DFT results

SCAN run on hexagonal Ir3Nb (space group P63/mmc, hexagonal) finished: density of states within about 0.2 eV of the Fermi level = 0.293 states/eV per atom
HSE06 hybrid DFT run on NbCu4 (space group I4/m) finished: computed band gap = 0.00 eV
MACE-MPA-0 (machine-learned potential) run on cubic Ge2In2Te7 (space group Fd-3m, cubic) finished: volume = 32.4 Å³ per atom
r²SCAN+D4 run on Ag2CdSiS4 (space group Pmn21) finished: static dielectric constant = 8.6
r2SCAN meta-GGA run on rhombohedral CdMgS3Zn (space group R3m, rhombohedral), +2% uniaxial strain along [11-20] finished: volume = 22.6 Å³ per atom
r2SCAN meta-GGA run on tetragonal Pd6WZn (space group P4/mmm, tetragonal) finished: density of states within about 0.2 eV of the Fermi level = 0.329 states/eV per atom
HSE06 hybrid DFT run on ZrSnO4 (space group P21/c) finished: computed band gap = 4.36 eV
r2SCAN meta-GGA run on orthorhombic AsCaCdSbSr (space group Cmc21, orthorhombic) finished: mean electron effective mass = 0.15 electron masses
HSE06 hybrid DFT run on orthorhombic AlRuTa2 (space group Immm, orthorhombic) (remark: without LO-TO splitting) finished: highest zone-center phonon frequency = 306 cm⁻¹
DFT (PBEsol) run on tetragonal Ca2CsRbSb2 (space group P4mm, tetragonal) (remark: doubtful) finished: mean electron effective mass = 0.59 electron masses
HSE12s+SOC run on tetragonal ordered Ba0.5Sr0.5Au (space group P4/mmm, tetragonal) (remark: doubtful) finished: mean Fermi velocity = 5.512 10⁵ m/s
r²SCAN+D3(BJ) run on trigonal S6SnTiZr (space group P3m1, trigonal) finished: hole mass (harmonic mean over directions) = 0.919 m_e
HSE06 hybrid DFT run on rhombohedral Ba2GeLi3 (space group R-3m, rhombohedral) (remark: doubtful: it relaxed to a cell whose proportions differ from the given one's by over 8%) finished: formation energy = -0.11 eV per atom
r2SCAN meta-GGA run on trigonal AlC2W2Zr3 (space group P3m1, trigonal) finished: density of states within about 0.2 eV of the Fermi level = 0.693 states/eV per atom
r2SCAN meta-GGA run on hexagonal CuScSi (space group P63/mmc, hexagonal), -1.6% biaxial strain in the (0001) plane finished: strain normal to the (0001) plane = 2.326 %
DFT-LDA run on cubic HgNi (space group Pm-3m, cubic), on the lattice of AuNi finished: density of states within about 0.2 eV of the Fermi level = 0.518 states/eV per atom, mean Fermi velocity = 6.348 10⁵ m/s, largest spin moment on one atom = 0.000 μB
SevenNet-0 (machine-learned potential) run on CuInSi2O6 (space group R32) finished: volume = 9.1 Å³ per atom
r2SCAN meta-GGA run on ScSb3S6 (space group R-3) finished: density = 3.791 g/cm³, mean distance to the nearest neighbour = 2.471 Å, lattice constant a = 12.22 Å, lattice constant c = 12.24 Å, mean distance from Sb to its 6 nearest neighbours = 2.879 Å
r²SCAN+SOC run on tetragonal AuCuSn (space group I4/mmm, tetragonal), +1.5% uniaxial strain along [110] finished: density of states within about 0.2 eV of the Fermi level = 0.287 states/eV per atom, energy relative to the unstrained cell = 1.156 meV/atom, uniaxial stress, positive in tension = 1.095 GPa
MACE-MPA-0 (machine-learned potential) run on Ti3WAl4 (space group C2) finished: formation energy = -0.28 eV per atom
HSE06 hybrid DFT run on hexagonal C2GeW4Zn (space group P-6m2, hexagonal) (remark: doubtful: it includes the strain energy of another functional's geometry) finished: formation energy = 0.18 eV per atom
r²SCAN+rVV10 run on monoclinic MoS4Sn (space group Cm, monoclinic) finished: mean distance from the S site to its first shell of neighbours = 2.484 Å
DD-PBE0 run on rhombohedral BiRbSTe (space group R3m, rhombohedral), on the lattice of CsBiSTe finished: computed band gap = 1.98 eV
HSE06 hybrid DFT run on hexagonal Al3Pd2Y (space group P6/mmm, hexagonal), +1.5% biaxial strain in the (10-10) plane finished: computed band gap = 0.00 eV
DFT-LDA run on rock-salt scandium monophosphide finished: volume = 17.6 Å³ per atom [observed: volume = 18.74 Å³/atom (diffraction)]
r²SCAN+D3(BJ)-ATM run on β-trigermanium tetranitride, at 15 GPa finished: static dielectric constant = 9.6 [observed: Ge3N4 (phase not stated): static permittivity = 6.5 (film)]
HSE06 hybrid DFT run on tetragonal AgAsSc2Se2 (space group I-4m2, tetragonal) finished: computed band gap = 1.91 eV
r2SCAN meta-GGA run on orthorhombic AlMgRu (space group Pmmm, orthorhombic) finished: volume = 18.3 Å³ per atom
BLYP run on rock-salt stannous telluride, +2% uniaxial strain along [110] finished: energy relative to the unstrained cell = 2.098 meV/atom, uniaxial stress, positive in tension = 0.935 GPa
MACE-MPA-0 (machine-learned potential) run on cubic AuBa2O6Sc (space group Fm-3m, cubic) finished: volume = 14.2 Å³ per atom
PET-OMat-S+D3(BJ) (machine-learned potential) run on MgZnAsI (space group R-3m) finished: bulk modulus = 29 GPa
HSE06 hybrid DFT run on BaSnN2 (space group P4/nmm), on the lattice of BaTiN2 finished: computed band gap = 1.08 eV